Relaxed structures from a DFT study of interstitial Ta in Sb2Se3 (Pnma)

They can include metastable forms and reference structures, such as a clean host or a free molecule. Learned potentials proposed many of the starting structures, and made any amorphous part.

A periodic cell (Sb48Se72Ta, charge +4, atomic moments summing to 0.7 μB), relaxed in r2SCAN+rVV10:
121
Lattice="0 11.9659 11.609 0 11.9659 -11.609 -12.0115 0 11.609" pbc="T T T"
Sb -0.022 12.981 -10.142
Se -0.588 10.972 -7.2
Se -0.584 14.963 -7.198
Sb -1.779 9.066 -5.357
Sb -1.744 12.985 -5.35
Sb -6.284 10.919 -4.058
Se -2.536 10.961 -3.562
Se -2.537 14.989 -3.567
Se -2.527 7.012 -3.496
Sb -0.283 3.06 -2.192
Sb -0.367 6.96 -1.875
Sb -0.372 10.963 -1.909
Sb -0.369 14.971 -1.92
Sb -0.351 18.975 -1.871
Se -5.361 12.963 -1.789
Se -5.433 9.035 -1.503
Se -5.428 16.89 -1.534
Sb -7.831 12.963 -1.206
Se -1.621 12.97 -0.656
Se -1.445 4.916 -0.603
Se -1.592 8.982 -0.584
Se -1.589 16.957 -0.59
Se -1.439 21.033 -0.625
Sb -7.826 8.892 -0.516
Sb -4.313 7.084 0.362
Sb -4.31 18.843 0.363
Sb -4.361 11.063 0.508
Sb -4.354 14.864 0.508
Se -10.305 11.202 0.672
Se -6.706 7.062 1.432
Se -6.869 10.998 1.48
Se -6.861 14.939 1.467
Ta -8.524 12.969 1.621
Se -3.461 5.084 2.199
Se -3.595 9.098 2.211
Se -3.596 16.838 2.214
Se -3.456 20.83 2.198
Se -3.58 12.966 2.321
Se -9.42 8.98 3.629
Se -9.406 16.961 3.636
Sb -5.627 5.056 3.756
Se -9.419 12.978 3.819
Sb -5.62 20.885 3.766
Sb -5.701 9.024 3.924
Sb -5.697 16.932 3.938
Sb -5.704 12.983 4.089
Se -0.586 19 4.142
Se -0.58 6.94 4.155
Se -0.65 10.962 4.293
Se -0.654 14.979 4.297
Se -4.464 3.045 5.105
Se -4.432 7.061 5.14
Se -4.453 22.883 5.107
Sb -10.214 6.899 5.247
Se -4.433 10.971 5.248
Se -4.436 18.884 5.168
Sb -10.2 19.034 5.241
Se -4.426 14.984 5.257
Sb -10.319 10.8 5.659
Sb -10.324 15.122 5.671
Sb -1.685 12.961 6.045
Sb -1.773 4.937 6.248
Se -7.535 5.06 6.327
Se -7.536 20.843 6.338
Sb -1.782 8.95 6.36
Sb -1.799 16.993 6.377
Se -7.523 9 6.465
Se -7.476 12.96 6.52
Se -7.518 16.916 6.482
Se -11.38 5.007 7.305
Se -11.378 8.905 7.298
Se -11.379 17.035 7.306
Se -11.375 12.97 7.361
Sb -6.28 3.01 7.539
Sb -6.341 6.971 7.767
Sb -6.346 18.929 7.793
Sb -6.308 10.957 7.887
Sb -6.309 14.946 7.902
Se -2.515 10.984 8.025
Se -2.512 14.961 8.034
Se -2.508 6.967 8.105
Se -8.61 3.067 9.027
Se -8.605 22.848 9.048
Se -8.544 7.031 9.308
Se -8.552 18.886 9.334
Sb -0.274 10.899 9.393
Se -8.516 10.984 9.379
Se -8.514 14.929 9.396
Se -5.363 8.949 10.13
Se -5.336 12.955 10.137
Se -5.373 16.971 10.15
Se -1.528 12.981 10.824
Sb -7.817 5.051 11.06
Sb -7.747 8.966 11.183
Sb -7.721 12.943 11.187
Sb -7.762 16.937 11.202
Sb -4.222 10.902 12.053
Sb -4.221 15.014 12.06
Se -10.517 11.006 12.189
Se -10.512 14.925 12.182
Se -10.303 2.797 12.284
Se -10.518 6.977 12.272
Se -10.525 18.959 12.285
Se -6.709 6.886 13.019
Se -6.599 10.932 13.134
Se -6.6 14.977 13.141
Sb -11.708 9.006 13.533
Sb -11.707 16.927 13.533
Sb -11.734 12.973 13.557
Sb -11.619 5.062 13.822
Se -3.42 12.956 13.83
Sb -11.648 20.87 13.849
Se -9.482 9.036 15.076
Se -9.519 12.975 15.087
Se -9.484 16.903 15.074
Sb -5.63 12.967 15.32
Sb -10.245 11.006 16.886
Sb -10.254 14.952 16.899
Se -7.484 12.944 17.869
Se -11.385 12.976 18.848
Se -11.378 8.97 18.938

A periodic cell (Sb48Se72Ta, charge +3, atomic moments summing to 1.2 μB), relaxed in r2SCAN+rVV10:
121
Lattice="0 11.9659 11.609 0 11.9659 -11.609 -12.0115 0 11.609" pbc="T T T"
Se -0.651 10.937 -7.218
Se -0.648 14.976 -7.219
Sb -1.797 8.967 -5.306
Sb -1.77 12.969 -5.309
Sb -6.279 10.918 -4.064
Se -2.545 6.959 -3.484
Se -2.564 10.939 -3.539
Se -2.567 14.984 -3.542
Sb -0.35 2.967 -2.063
Sb -0.377 6.931 -1.881
Sb -0.387 10.953 -1.923
Sb -0.387 14.964 -1.924
Sb -0.371 18.982 -1.878
Se -5.354 12.954 -1.757
Se -5.415 9.028 -1.507
Se -5.421 16.876 -1.521
Sb -7.852 12.949 -1.251
Se -1.474 4.905 -0.566
Se -1.589 8.96 -0.583
Se -1.618 12.962 -0.635
Se -1.589 16.959 -0.585
Se -1.479 21.006 -0.57
Sb -7.793 8.89 -0.499
Sb -4.301 7.045 0.395
Sb -4.312 18.864 0.383
Sb -4.381 11.032 0.46
Sb -4.382 14.88 0.472
Se -10.336 11.124 0.7
Se -6.714 7.045 1.425
Ta -8.545 12.952 1.38
Se -6.791 11.041 1.644
Se -6.793 14.881 1.645
Sb -11.787 12.962 2.059
Se -3.487 5.059 2.211
Se -3.607 9.068 2.218
Se -3.612 16.852 2.217
Se -3.496 20.84 2.206
Se -3.547 12.959 2.283
Se -9.435 8.964 3.643
Se -9.429 16.954 3.643
Se -9.617 12.957 3.71
Sb -5.652 5.04 3.777
Sb -5.649 20.874 3.785
Sb -5.714 9.001 3.923
Sb -5.709 16.916 3.931
Sb -5.667 12.96 3.978
Se -0.617 6.953 4.231
Se -0.623 18.967 4.232
Se -0.669 10.959 4.314
Se -0.671 14.963 4.318
Se -4.479 3.025 5.102
Se -4.473 22.879 5.105
Se -4.451 7.014 5.171
Se -4.443 18.899 5.176
Sb -10.268 6.897 5.339
Se -4.458 10.938 5.255
Se -4.455 14.975 5.256
Sb -10.257 19.032 5.331
Sb -10.336 10.821 5.577
Sb -10.334 15.102 5.577
Sb -1.726 12.961 6.156
Sb -1.792 4.995 6.299
Se -7.539 5.057 6.341
Sb -1.77 8.972 6.317
Sb -1.774 16.947 6.321
Se -7.535 20.842 6.343
Se -7.557 8.971 6.493
Se -7.548 12.958 6.473
Se -7.552 16.931 6.496
Se -11.379 4.988 7.307
Se -11.393 8.915 7.324
Se -11.389 17.006 7.319
Se -11.402 12.958 7.362
Sb -6.281 3.017 7.545
Sb -6.337 6.971 7.787
Sb -6.361 10.968 7.846
Sb -6.332 18.924 7.786
Sb -6.357 14.93 7.857
Se -2.539 6.991 8.121
Se -2.531 10.966 8.058
Se -2.533 14.951 8.061
Se -8.61 3.061 9.017
Se -8.61 22.834 9.019
Se -8.554 6.979 9.345
Se -8.551 10.976 9.379
Se -8.549 14.931 9.383
Se -8.541 18.925 9.356
Sb -0.35 10.972 9.544
Se -5.39 8.956 10.123
Se -5.367 12.951 10.139
Se -5.381 16.952 10.129
Se -1.485 12.956 10.976
Sb -7.795 5.052 11.104
Sb -7.77 8.981 11.191
Sb -7.761 12.949 11.182
Sb -7.76 16.916 11.198
Sb -4.249 10.922 12.034
Sb -4.244 14.986 12.035
Se -10.526 10.986 12.214
Se -10.524 14.939 12.211
Se -10.336 2.83 12.307
Se -10.506 6.97 12.284
Se -10.511 18.951 12.286
Se -6.721 6.894 13.03
Se -6.63 10.932 13.118
Se -6.625 14.966 13.123
Sb -11.705 8.986 13.583
Sb -11.719 12.965 13.585
Sb -11.706 16.939 13.58
Sb -11.615 5.029 13.789
Se -3.444 12.95 13.828
Sb -11.626 20.892 13.804
Se -9.5 9.014 15.126
Se -9.517 12.963 15.12
Se -9.506 16.91 15.13
Sb -5.652 12.955 15.318
Sb -10.277 10.993 16.938
Sb -10.279 14.942 16.941
Se -7.486 12.948 17.876
Se -11.379 8.968 18.915
Se -11.396 12.96 18.892

A periodic cell (Sb48Se72Ta, charge +1), relaxed in r2SCAN+rVV10:
121
Lattice="0 11.9659 11.609 0 11.9659 -11.609 -12.0115 0 11.609" pbc="T T T"
Se -0.746 14.956 -7.257
Se -0.736 11.099 -7.203
Sb -1.979 8.93 -5.149
Sb -1.888 12.726 -5.138
Sb -6.325 10.969 -3.856
Se -2.975 15.009 -3.613
Se -2.449 6.966 -3.406
Se -2.582 10.799 -3.414
Se -8.53 10.965 -2.27
Ta -1.033 14.582 -2.211
Sb -0.374 18.99 -2.118
Sb -0.277 3.035 -1.709
Se -5.352 8.999 -1.476
Se -5.371 12.96 -1.476
Se -5.37 16.943 -1.506
Se -1.401 16.775 -0.774
Se -1.563 12.967 -0.603
Se -1.537 20.989 -0.628
Sb -7.772 8.948 -0.495
Se -1.532 4.866 -0.422
Se -1.586 8.898 -0.393
Sb -7.76 12.921 -0.449
Sb -4.277 14.957 0.439
Sb -4.257 7.017 0.459
Sb -4.284 10.978 0.483
Sb -4.237 18.975 0.473
Se -10.495 11.069 0.623
Se -6.651 7.022 1.495
Se -6.655 14.949 1.521
Se -6.652 10.98 1.561
Sb -11.722 12.972 2.071
Se -3.521 5.034 2.315
Se -3.51 9.013 2.335
Se -3.486 12.989 2.286
Se -3.456 16.942 2.261
Se -3.449 20.925 2.272
Se -9.53 9.155 3.591
Se -9.521 13.035 3.555
Se -9.567 16.96 3.614
Sb -5.674 17.007 3.746
Sb -5.735 5.003 3.81
Sb -5.69 8.992 3.847
Sb -5.7 12.946 3.754
Sb -5.633 20.956 3.794
Se -0.571 14.985 4.226
Se -0.587 18.971 4.208
Se -0.632 10.986 4.334
Se -0.712 6.991 4.411
Se -4.591 3.005 5.136
Se -4.536 6.98 5.23
Se -4.527 10.986 5.22
Se -4.48 14.96 5.161
Se -4.491 18.939 5.171
Se -4.514 22.988 5.181
Sb -10.334 15.01 5.295
Sb -10.346 10.935 5.366
Sb -10.293 7.073 5.458
Sb -10.317 18.923 5.459
Sb -1.868 5.011 6.122
Sb -1.82 9.032 6.33
Se -7.594 0.972 6.426
Se -7.571 12.996 6.445
Sb -1.769 13.068 6.397
Sb -1.813 17.07 6.442
Se -7.513 20.921 6.446
Se -7.595 5.005 6.462
Se -7.58 9.005 6.485
Se -7.521 16.95 6.455
Se -11.32 5.04 7.242
Se -11.451 8.988 7.16
Se -11.571 16.94 7.332
Sb -6.128 14.956 7.483
Sb -6.436 2.979 7.778
Sb -6.355 6.992 7.786
Sb -6.34 10.997 7.761
Se -11.65 13.213 7.793
Sb -6.263 18.955 7.778
Se -2.61 7.015 8.069
Se -2.527 11.072 8.116
Se -2.486 15.048 8.164
Se -8.464 18.937 9.347
Se -8.577 2.98 9.395
Se -8.529 6.978 9.389
Se -8.512 11.004 9.409
Se -8.298 14.913 9.396
Sb -0.312 11.003 9.72
Sb -11.727 7.43 10.112
Se -5.351 8.97 10.114
Sb -11.697 10.368 10.119
Se -5.304 12.965 10.182
Se -5.231 16.995 10.152
Sb -10.764 15.964 10.259
Se -1.558 12.967 11.025
Sb -7.738 9.009 11.149
Sb -7.737 4.962 11.171
Sb -7.606 16.975 11.197
Sb -7.675 12.989 11.251
Sb -4.239 11.011 12.03
Sb -4.165 15.014 12.083
Se -10.501 3.02 12.305
Se -10.521 19.089 12.314
Se -10.432 6.987 12.443
Se -10.43 10.865 12.447
Se -10.206 14.951 12.619
Se -6.608 6.974 13.147
Se -6.607 10.939 13.125
Se -6.591 14.995 13.129
Sb -11.876 4.927 13.543
Sb -11.712 21.039 13.565
Sb -11.718 13.058 13.817
Sb -11.722 8.999 13.884
Se -3.481 12.959 13.891
Sb -11.683 17.147 13.904
Se -9.491 12.904 15.203
Se -9.444 17.054 15.232
Se -9.5 8.92 15.305
Sb -5.704 12.972 15.363
Sb -10.279 11.066 17.073
Sb -10.274 15.101 17.077
Se -11.342 13.032 18.905
Se -11.438 8.993 18.986

A periodic cell (Sb48Se72Ta, charge +5), relaxed in r2SCAN+rVV10:
121
Lattice="0 11.9659 11.609 0 11.9659 -11.609 -12.0115 0 11.609" pbc="T T T"
Se -0.607 10.964 -7.224
Se -0.605 14.979 -7.231
Sb -1.743 12.978 -5.362
Sb -1.796 9.045 -5.33
Sb -6.275 10.927 -4.085
Se -2.543 10.969 -3.565
Se -2.545 14.982 -3.566
Se -2.531 7.028 -3.467
Sb -0.277 3.064 -2.167
Sb -0.366 10.984 -1.927
Sb -0.367 14.964 -1.924
Sb -0.357 6.975 -1.836
Se -5.362 12.96 -1.803
Sb -0.354 18.965 -1.839
Se -5.431 9.041 -1.522
Se -5.436 16.881 -1.541
Sb -7.839 12.958 -1.247
Se -1.626 12.975 -0.655
Se -1.442 4.923 -0.594
Sb -7.819 8.888 -0.554
Se -1.596 9.019 -0.582
Se -1.595 16.929 -0.578
Se -1.443 21.013 -0.596
Sb -4.319 7.079 0.371
Sb -4.327 18.845 0.362
Sb -4.37 11.055 0.471
Sb -4.374 14.864 0.473
Se -10.273 11.172 0.664
Se -6.719 7.068 1.421
Se -6.858 11.042 1.522
Se -6.864 14.894 1.51
Sb -11.966 12.971 1.559
Ta -8.559 12.961 1.554
Se -3.473 5.091 2.2
Se -3.622 9.102 2.208
Se -3.631 16.829 2.202
Se -3.479 20.827 2.194
Se -3.612 12.967 2.285
Se -9.433 8.957 3.626
Se -9.429 16.991 3.622
Sb -5.649 5.052 3.754
Se -9.45 12.966 3.75
Sb -5.65 20.88 3.754
Sb -5.718 9.016 3.941
Sb -5.718 16.921 3.943
Se -0.601 6.976 4.14
Sb -5.71 12.974 4.124
Se -0.606 18.969 4.152
Se -0.677 10.969 4.329
Se -0.678 14.975 4.333
Se -4.468 3.049 5.097
Se -4.463 22.868 5.094
Se -4.452 7.052 5.153
Se -4.452 18.878 5.155
Sb -10.215 19.073 5.248
Sb -10.218 6.877 5.257
Se -4.433 10.958 5.259
Se -4.431 14.983 5.264
Sb -10.345 10.787 5.644
Sb -10.344 15.16 5.638
Sb -1.69 12.972 6.069
Sb -1.792 4.94 6.277
Se -7.54 5.071 6.324
Se -7.546 20.848 6.323
Sb -1.815 8.968 6.427
Sb -1.823 16.973 6.436
Se -7.539 8.99 6.477
Se -7.491 12.967 6.506
Se -7.545 16.933 6.483
Se -11.391 5.023 7.333
Se -11.382 8.906 7.303
Se -11.376 12.974 7.34
Se -11.375 17.039 7.293
Sb -6.27 3.018 7.523
Sb -6.338 6.974 7.767
Sb -6.34 18.941 7.762
Sb -6.332 10.961 7.897
Sb -6.333 14.958 7.903
Se -2.529 6.947 8.134
Se -2.53 10.986 8.079
Se -2.531 14.955 8.087
Se -8.614 3.065 9.006
Se -8.611 22.843 9.013
Se -8.559 7.022 9.321
Se -8.554 18.904 9.332
Sb -0.277 10.898 9.435
Se -8.538 10.986 9.378
Se -8.536 14.939 9.387
Se -5.386 8.956 10.126
Se -5.348 12.962 10.12
Se -5.38 16.97 10.135
Se -1.468 12.971 10.892
Sb -7.824 5.06 11.041
Sb -7.762 8.973 11.203
Sb -7.736 12.954 11.172
Sb -7.754 16.94 11.212
Sb -4.235 10.905 12.04
Sb -4.229 15.021 12.047
Se -10.511 11.04 12.187
Se -10.512 14.913 12.19
Se -10.272 2.801 12.273
Se -10.545 7.026 12.296
Se -10.55 18.921 12.297
Se -6.728 6.886 13.015
Se -6.608 10.942 13.13
Se -6.604 14.978 13.134
Sb -11.724 9.06 13.529
Sb -11.726 16.892 13.536
Sb -11.739 12.974 13.58
Se -3.422 12.958 13.817
Sb -11.69 5.141 13.889
Sb -11.698 20.793 13.906
Se -9.498 9.066 15.082
Se -9.53 12.974 15.116
Se -9.5 16.881 15.091
Sb -5.628 12.964 15.309
Sb -10.27 11.007 16.918
Sb -10.274 14.943 16.927
Se -7.481 12.954 17.854
Se -11.389 8.959 18.944
Se -11.398 12.97 18.889

A periodic cell (Sb48Se72Ta, charge +4, atomic moments summing to 0.6 μB), relaxed in r2SCAN+rVV10:
121
Lattice="0 11.9659 11.609 0 11.9659 -11.609 -12.0115 0 11.609" pbc="T T T"
Sb -0.02 12.977 -10.133
Se -0.59 10.979 -7.21
Se -0.588 14.963 -7.205
Sb -1.775 9.066 -5.363
Sb -1.742 12.985 -5.348
Sb -6.28 10.926 -4.054
Se -2.535 10.96 -3.562
Se -2.539 14.987 -3.564
Se -2.516 7.008 -3.498
Sb -0.285 3.06 -2.196
Sb -0.362 6.96 -1.869
Sb -0.366 10.966 -1.914
Sb -0.366 14.972 -1.922
Sb -0.353 18.976 -1.875
Se -5.362 12.965 -1.787
Se -5.435 9.035 -1.505
Se -5.422 16.886 -1.537
Sb -7.83 12.961 -1.203
Se -1.617 12.969 -0.656
Se -1.437 4.908 -0.603
Se -1.59 8.984 -0.584
Se -1.588 16.955 -0.592
Se -1.436 21.03 -0.618
Sb -7.827 8.894 -0.521
Sb -4.318 7.08 0.365
Sb -4.315 18.837 0.362
Sb -4.362 11.066 0.51
Sb -4.36 14.867 0.508
Se -10.303 11.202 0.682
Se -6.711 7.062 1.431
Se -6.871 10.994 1.478
Se -6.866 14.947 1.471
Ta -8.518 12.972 1.624
Se -3.457 5.082 2.202
Se -3.6 9.096 2.212
Se -3.598 16.838 2.216
Se -3.467 20.831 2.196
Se -3.586 12.972 2.324
Se -9.407 8.987 3.623
Se -9.396 16.957 3.629
Sb -5.63 5.049 3.752
Se -9.418 12.974 3.821
Sb -5.629 20.879 3.763
Sb -5.709 9.015 3.923
Sb -5.705 16.924 3.932
Sb -5.713 12.974 4.088
Se -0.588 18.994 4.142
Se -0.588 6.945 4.155
Se -0.65 10.96 4.298
Se -0.653 14.98 4.286
Se -4.464 3.039 5.103
Se -4.443 7.052 5.147
Se -4.459 22.875 5.107
Sb -10.212 6.907 5.243
Se -4.433 10.964 5.247
Se -4.436 18.877 5.158
Sb -10.206 19.026 5.236
Se -4.431 14.976 5.252
Sb -10.323 10.8 5.653
Sb -10.326 15.126 5.666
Sb -1.679 12.972 6.044
Sb -1.767 4.932 6.248
Se -7.533 5.07 6.33
Se -7.536 20.849 6.336
Sb -1.786 8.942 6.368
Sb -1.795 16.986 6.376
Se -7.52 9 6.466
Se -7.473 12.967 6.519
Se -7.519 16.921 6.48
Se -11.375 5.014 7.309
Se -11.376 8.9 7.3
Se -11.373 17.034 7.308
Se -11.371 12.971 7.361
Sb -6.273 3.018 7.544
Sb -6.336 6.978 7.776
Sb -6.343 18.936 7.787
Sb -6.31 10.96 7.888
Sb -6.307 14.954 7.901
Se -2.508 10.986 8.023
Se -2.524 14.96 8.036
Se -2.52 6.959 8.109
Se -8.602 3.069 9.036
Se -8.606 22.847 9.045
Se -8.553 7.038 9.304
Se -8.552 18.883 9.325
Sb -0.271 10.9 9.399
Se -8.516 10.983 9.379
Se -8.517 14.936 9.384
Se -5.363 8.954 10.133
Se -5.339 12.957 10.129
Se -5.371 16.971 10.143
Se -1.529 12.98 10.831
Sb -7.811 5.061 11.059
Sb -7.75 8.962 11.183
Sb -7.725 12.95 11.18
Sb -7.758 16.939 11.197
Sb -4.225 10.908 12.051
Sb -4.226 15.013 12.059
Se -10.511 11.005 12.19
Se -10.509 14.928 12.186
Se -10.303 2.795 12.289
Se -10.511 6.982 12.28
Se -10.526 18.958 12.281
Se -6.71 6.893 13.025
Se -6.603 10.933 13.13
Se -6.605 14.976 13.141
Sb -11.708 9.005 13.538
Sb -11.71 16.928 13.535
Sb -11.731 12.97 13.564
Sb -11.62 5.068 13.831
Se -3.422 12.959 13.833
Sb -11.644 20.865 13.851
Se -9.478 9.033 15.076
Se -9.509 12.969 15.092
Se -9.485 16.903 15.079
Sb -5.634 12.961 15.316
Sb -10.242 11.001 16.892
Sb -10.258 14.948 16.901
Se -7.481 12.952 17.871
Se -11.378 8.974 18.935
Se -11.38 12.97 18.853

A periodic cell (Sb48Se72Ta, charge -1), relaxed in r2SCAN+rVV10:
121
Lattice="0 11.9659 11.609 0 11.9659 -11.609 -12.0115 0 11.609" pbc="T T T"
Sb -0.088 12.971 -9.732
Se -0.717 10.929 -7.195
Se -0.721 15.006 -7.188
Sb -1.765 8.945 -5.275
Sb -1.762 12.973 -5.304
Sb -6.204 10.94 -3.831
Se -2.532 6.898 -3.475
Se -2.535 10.942 -3.489
Se -2.537 14.978 -3.485
Se -8.385 10.965 -2.207
Sb -0.376 6.948 -1.867
Sb -0.349 10.953 -1.936
Sb -0.344 14.968 -1.936
Sb -0.374 18.982 -1.842
Se -5.347 8.949 -1.439
Se -5.279 12.964 -1.417
Se -5.344 16.977 -1.442
Se -1.51 4.924 -0.582
Se -1.549 8.983 -0.562
Se -1.526 12.962 -0.595
Se -1.552 16.941 -0.564
Se -1.52 21.006 -0.579
Sb -7.757 8.938 -0.444
Sb -7.663 12.957 -0.384
Sb -4.251 6.957 0.473
Sb -4.241 10.96 0.515
Sb -4.238 14.975 0.516
Sb -4.245 18.976 0.477
Se -10.529 11.056 0.795
Se -6.634 6.929 1.516
Se -6.625 10.96 1.563
Se -6.624 14.974 1.556
Se -3.45 4.968 2.294
Se -3.504 8.931 2.308
Se -3.472 12.966 2.315
Se -3.507 16.998 2.313
Se -3.457 20.963 2.298
Se -9.523 9.016 3.584
Se -9.635 12.972 3.564
Se -9.534 16.924 3.587
Sb -5.629 5.001 3.83
Sb -5.692 12.969 3.834
Sb -5.637 20.927 3.833
Sb -5.701 8.95 3.853
Sb -5.703 16.987 3.861
Se -0.671 6.998 4.346
Se -0.66 18.939 4.317
Se -0.638 11.04 4.402
Se -0.634 14.9 4.404
Se -4.462 2.984 5.195
Se -4.478 6.978 5.225
Se -4.519 10.922 5.173
Se -4.515 15.012 5.177
Se -4.479 18.95 5.232
Se -4.466 22.941 5.194
Sb -10.309 7.002 5.44
Sb -10.296 11.035 5.359
Sb -10.296 14.914 5.362
Sb -10.308 18.94 5.447
Sb -1.767 5.021 6.339
Sb -1.751 9.086 6.327
Se -7.546 12.962 6.441
Sb -2.09 12.954 6.427
Sb -1.765 16.816 6.352
Se -7.391 0.994 6.479
Se -7.508 4.954 6.476
Se -7.563 8.963 6.473
Se -7.569 16.96 6.48
Se -7.516 20.971 6.482
Se -11.348 5.002 7.24
Se -11.388 8.936 7.358
Se -11.396 12.965 7.357
Se -11.389 16.998 7.361
Sb -6.202 3.011 7.776
Sb -6.355 6.986 7.837
Sb -6.362 10.966 7.806
Sb -6.362 14.953 7.806
Sb -6.36 18.931 7.843
Se -2.521 7.072 8.13
Se -2.524 11.075 8.269
Se -2.519 14.862 8.264
Ta -0.68 12.958 8.88
Se -8.384 2.99 9.402
Se -8.54 6.972 9.387
Se -8.525 10.989 9.389
Se -8.521 14.936 9.395
Se -8.545 18.951 9.394
Sb -11.491 3.494 9.987
Sb -11.497 22.43 10.003
Se -5.367 8.992 10.122
Se -5.369 16.933 10.121
Se -5.353 12.963 10.164
Sb -7.751 5.014 11.165
Sb -7.729 9.012 11.214
Sb -7.736 12.96 11.239
Sb -7.728 16.904 11.226
Se -1.68 12.973 11.28
Sb -4.216 11.02 12.073
Sb -4.214 14.908 12.077
Se -10.513 7.011 12.342
Se -10.482 10.971 12.266
Se -10.489 14.96 12.26
Se -10.527 18.928 12.347
Se -10.522 2.925 12.399
Se -6.631 7.032 13.118
Se -6.651 10.964 13.134
Se -6.655 14.958 13.133
Sb -11.744 5.07 13.726
Sb -11.692 9.03 13.659
Sb -11.639 12.968 13.652
Sb -11.699 16.906 13.664
Sb -11.753 20.862 13.768
Se -3.558 12.963 13.939
Se -9.476 8.966 15.189
Se -9.448 12.967 15.165
Se -9.476 16.966 15.183
Sb -5.735 12.966 15.5
Sb -10.232 15.014 16.939
Sb -10.243 10.914 16.957
Se -11.341 8.972 18.851
Se -10.661 12.966 19.272

A periodic cell (Sb48Se72Ta, atomic moments summing to 0.6 μB), relaxed in r2SCAN+rVV10:
121
Lattice="0 11.9659 11.609 0 11.9659 -11.609 -12.0115 0 11.609" pbc="T T T"
Se -0.696 10.957 -7.281
Se -0.693 15.008 -7.238
Sb -1.796 8.936 -5.283
Sb -1.77 12.99 -5.321
Sb -6.242 10.961 -3.834
Se -2.536 6.969 -3.483
Se -2.536 10.979 -3.509
Se -2.526 14.971 -3.502
Se -8.417 10.972 -2.206
Sb -0.371 7.03 -1.924
Sb -0.368 10.984 -1.939
Sb -0.341 14.961 -1.927
Sb -0.373 18.95 -1.822
Se -5.363 8.964 -1.445
Se -5.326 12.983 -1.432
Se -5.35 16.987 -1.443
Se -1.493 4.98 -0.635
Se -1.551 9.022 -0.556
Se -1.538 12.978 -0.587
Se -1.565 16.911 -0.563
Se -1.546 20.948 -0.566
Sb -7.768 8.946 -0.445
Sb -7.704 12.977 -0.392
Sb -4.259 6.963 0.463
Sb -4.266 10.97 0.51
Sb -4.26 14.983 0.51
Sb -4.261 18.979 0.482
Se -10.531 10.995 0.816
Se -6.643 6.929 1.494
Se -6.654 10.974 1.545
Se -6.647 14.985 1.548
Sb -11.92 12.993 2.058
Se -3.441 4.972 2.277
Se -3.526 8.942 2.291
Se -3.483 12.975 2.31
Se -3.516 17 2.306
Se -3.469 20.974 2.297
Se -9.541 8.958 3.6
Se -9.594 12.979 3.56
Se -9.524 16.946 3.584
Sb -5.617 5.001 3.816
Sb -5.728 8.945 3.838
Sb -5.693 12.975 3.834
Sb -5.648 20.947 3.848
Sb -5.709 17.003 3.861
Se -0.659 7.002 4.331
Se -0.662 11.037 4.406
Se -0.684 18.904 4.368
Se -0.666 14.886 4.496
Se -4.467 2.994 5.2
Se -4.482 6.99 5.212
Se -4.536 10.917 5.152
Se -4.515 15.024 5.169
Se -4.479 18.964 5.23
Se -4.473 22.956 5.192
Sb -10.311 6.995 5.439
Sb -10.316 11.016 5.373
Sb -10.307 14.96 5.399
Sb -10.286 18.962 5.429
Sb -1.773 5.022 6.335
Sb -1.752 9.036 6.26
Sb -2.131 12.927 6.38
Se -7.559 12.965 6.42
Sb -1.732 16.79 6.358
Se -7.437 1.007 6.463
Se -7.531 4.979 6.457
Se -7.574 8.967 6.456
Se -7.569 16.966 6.47
Se -7.531 20.978 6.474
Se -11.401 8.983 7.324
Se -11.392 12.966 7.325
Se -11.378 16.983 7.333
Se -11.362 4.994 7.372
Sb -6.266 3.017 7.769
Sb -6.368 6.991 7.821
Sb -6.379 10.972 7.791
Sb -6.365 14.955 7.795
Sb -6.372 18.94 7.846
Se -2.506 7.03 8.11
Se -2.576 10.996 8.23
Se -2.534 14.813 8.261
Ta -0.798 12.808 8.867
Se -8.444 3.027 9.406
Se -8.543 6.984 9.388
Se -8.539 10.994 9.371
Se -8.53 14.94 9.373
Se -8.566 18.956 9.381
Sb -11.649 3.358 9.987
Sb -11.525 22.352 10.021
Se -5.371 9.007 10.122
Se -5.355 12.968 10.147
Se -5.374 16.931 10.093
Sb -7.738 5.027 11.197
Sb -7.744 9.009 11.19
Sb -7.739 12.973 11.21
Sb -7.733 16.919 11.196
Se -1.616 13.106 11.269
Sb -4.232 11.005 12.07
Sb -4.213 14.903 12.056
Se -10.505 7.049 12.334
Se -10.479 11.01 12.277
Se -10.485 14.961 12.255
Se -10.541 18.896 12.345
Se -10.481 2.979 12.389
Se -6.652 7.043 13.112
Se -6.642 10.981 13.125
Se -6.648 14.96 13.118
Sb -11.65 12.978 13.637
Sb -11.72 5.103 13.722
Sb -11.695 9.054 13.655
Sb -11.709 16.895 13.653
Sb -11.772 20.851 13.77
Se -3.53 12.972 13.918
Se -9.487 9 15.197
Se -9.479 12.998 15.193
Se -9.507 16.941 15.212
Sb -5.715 12.985 15.463
Sb -10.271 10.926 16.993
Sb -10.24 14.983 16.985
Se -11.361 8.965 18.842
Se -10.739 12.938 19.307
